Calculated properties

[DFT-PBEsol] ordered Zr1.5Hf0.5N (Amm2, No. 38): lowest q = 0 optical phonon frequency ν_opt (minus sign if imaginary) = 41.00 1/cm, electron-phonon coupling constant λ = 0.373, mean free path of electrons at 300 K = 6.798 nm
[DFT (LDA)] CsHgBiBr3Cl3 (P1): conduction-band effective mass = 0.93 mₑ
[DFT (r2SCAN)] Ca2CN2F2 (P-3m1, No. 164): lowest q = 0 optical phonon frequency ν_opt (minus sign if imaginary) = 105.2 1/cm, directionally averaged lattice thermal conductivity κL at 300 K = 8.169 W m-1 K-1, in-plane (⊥ c) lattice thermal conductivity at 300 K = 9.730 W m-1 K-1, phonon thermal conductivity along the c-axis at 300 K = 5.046 W m-1 K-1, orientation-averaged phonon thermal conductivity at 300 K for isotopically pure material = 8.227 W m-1 K-1
[DFT (r2SCAN)] Cd2AsI (I-42d, No. 122), at p = 3 GPa: lowest q = 0 optical phonon frequency ν_opt (minus sign if imaginary) = 16.94 1/cm
[DFT-PBEsol] wurtzite indium nitride (P6_3mc, No. 186), uniaxial [1-100] strain of +1.5%: mean atomic volume = 15 Å³/atom; vs expt.: unstrained InN (P63mc): volume 15.39 Å³/atom (diffraction)
[revTPSS] γ′-trinickel aluminide, uniaxial [001] strain of -1%: electronic DOS in a window of about ±0.2 eV centered on the Fermi energy = 0.716 states/eV per atom, avg. Fermi velocity vF = 2.706 10⁵ m/s, spin polarization near EF = -55.55 %, largest on-site spin moment = 0.295 μB; vs expt.: unstrained Ni3Al (cubic Cu3Au type (L1_2), Pm-3m): ordered moment 0.075 μB (for Ni, magnetisation)
[PET-OMat-S (machine-learned potential)] ZnInAsSe (R3m, No. 160): lowest q = 0 optical phonon frequency ν_opt (minus sign if imaginary) = 44.47 1/cm
[optB88-vdW] TaMoCuPt (Pmmm, No. 47): electronic DOS in a window of about ±0.2 eV centered on the Fermi energy = 0.953 states/eV per atom, avg. Fermi velocity vF = 3.738 10⁵ m/s
[hybrid DFT (HSE06)] Bi2CuO4 (P4/ncc) (remark: not the ground state): mean atomic volume = 15 Å³/atom; vs expt.: volume 15.03 Å³/atom (290 K, diffraction)
[hybrid DFT (HSE06)] ordered Si0.1Ge0.9 (R3m, No. 160) (remark: doubtful): conduction-band effective mass = 0.07 mₑ
[DFT (r2SCAN)] Ag2TlBiCl6 (R3, No. 146), (0001) biaxial strain, ε = +2%: strain component in the direction normal to (0001) = -3.020 %
[PET-OMAD-S (machine-learned potential)] TaNb2C3 (P-62c, No. 190): formation energy per atom = -0.2 eV/atom